First-principles data

- barium nickel tungsten oxide Ba2NiWO6 (#225): PBE0 calculated bandgap 5.39 eV; vs lab value: band gap 3.2 eV (powder, UV-visible diffuse reflectance)
- fluorite-type SrCl2 (#225): HSE06 ε_∞ 2.72; vs lab value: electronic permittivity 2.72 (fluorite, low temperature)
- triclinic CuWO4 (#2): PBEsol cell volume per atom 11.1 Å³/atom; vs lab value: volume 11.10 Å³/atom (diffraction)
- sodium titanium oxide Na2Ti3O7 (#11): r2SCAN0 (remark: the highest polar mode's) transverse optical phonon frequency at the Γ point 957 cm-1
- rock salt GeTe: PBE+D3 cell volume per atom 26.0 Å³/atom; vs lab value: volume 26.81 Å³/atom (diffraction)
- SrAuSi3 (I4mm): r2SCAN+D3 cell volume per atom 19.1 Å³/atom
- barium zinc fluoride BaZnF4 (#36): r²SCAN calculated bandgap 5.44 eV
- α-LiIO3: r2SCAN0 ΔH_f -0.93 eV/atom; vs lab value: formation enthalpy -120.31 kcal/mol (298 K)